Calculated properties

Ca2In3 (space group Fdd2), (100) surface, 8.1 Å film | r2SCAN | calculated band gap 0.00 eV
orthorhombic MgNiIn (100) (space group No. 62), 8.5 Å thick layer | r2SCAN | calculated band gap 0.00 eV
orthorhombic Pt4NiAl4Co (space group No. 38) | r2SCAN | calculated band gap 0.00 eV
orthorhombic CdZnSe2 (space group No. 31) | HSE06 | calculated band gap 1.79 eV; vs observed: CdZnSe2 (alloy, F-43m): band gap 2.1 eV (experimental value quoted from Adachi's 2009 compilation)
monoclinic Mg8Zn2S8TeSe (space group No. 8) | GW (G₀W₀@PBEsol) | calculated band gap 2.78 eV
orthorhombic Cr3CN (110) (space group No. 63), 7.9 Å thick layer | HSE06 | calculated band gap 0.00 eV
CaPtZn3, slab cut parallel to the (110) plane, thickness ≈ 10 Å, indexed as {112} in the underlying tetragonal cell, Ba substituted for the outermost Ca | HSE06 | calculated band gap 0.00 eV
ScZrPtPd (space group F-43m), (110) surface, 7.0 Å film | WC | calculated band gap 0.00 eV
trigonal Pt2NiCuAl6 (11-20) (space group No. 156), 8.3 Å thick layer | HSE06 | calculated band gap 0.00 eV
tetragonal BaPt2Zn2 (space group No. 139) | AM05 | calculated band gap 0.00 eV
WCo2Ni, slab cut parallel to the (100) plane, ~9 Å thick ({110} of the parent tetragonal lattice) | GAM | calculated band gap 0.00 eV
YPd2Au8, slab cut parallel to the (100) plane, ca. 7 Å thick, in the ordered crystal's own setting, outermost Au sites occupied by Li | HSE06 | calculated band gap 0.00 eV
tetragonal Y5SnS4 (100) (space group No. 87), 13.3 Å thick layer | r2SCAN | calculated band gap 0.00 eV
Ta2MoO6 (space group P42/mnm), (001) surface, 12.8 Å film | vdW-DF-cx | calculated band gap 0.00 eV
hexagonal Zr2TiNbN4 (11-20) (space group No. 187), 7.6 Å thick layer | PBEsol | calculated band gap 0.00 eV
monoclinic Au2Ag8In (001) (space group No. 12), 18.7 Å thick layer | AM05 | calculated band gap 0.00 eV
monoclinic RuP4 (010), 9.3 Å thick layer | GW (G₀W₀@r²SCAN) | calculated band gap 0.92 eV; vs observed: bulk RuP4 (r, CdP4 type, P21/c): band gap 0.38 eV (powder, 300 to 500 K, thermal gap, twice the resistivity activation energy, resistivity vs temperature)
gamma-InSe (space group R3m) | HSE06+D3 | calculated band gap 1.22 eV; vs observed: band gap 1.22 eV (modulated reflectance at room temperature)
orthorhombic Na2C2PN (space group No. 25) | r2SCAN | calculated band gap 2.59 eV
TiPt2Al, (110) film, about 8 Å thick, with Ga for the outermost Al | HSE12s | calculated band gap 0.00 eV
monoclinic Ag4Zn (100) (space group No. 12), 9.5 Å thick layer | HSE06 | calculated band gap 0.00 eV
tetragonal Ti2V2Ir (110) (space group No. 139), 8.6 Å thick layer | BLYP | calculated band gap 0.00 eV
orthorhombic Cu2SiS3 (space group No. 44) | rSCAN | calculated band gap 0.40 eV; vs observed: Cu2SiS3 (phase not stated): band gap 2.56 eV
TiMoTaC3 (space group C2/m), (010) surface, 9.3 Å film | MS-PBEl | calculated band gap 0.00 eV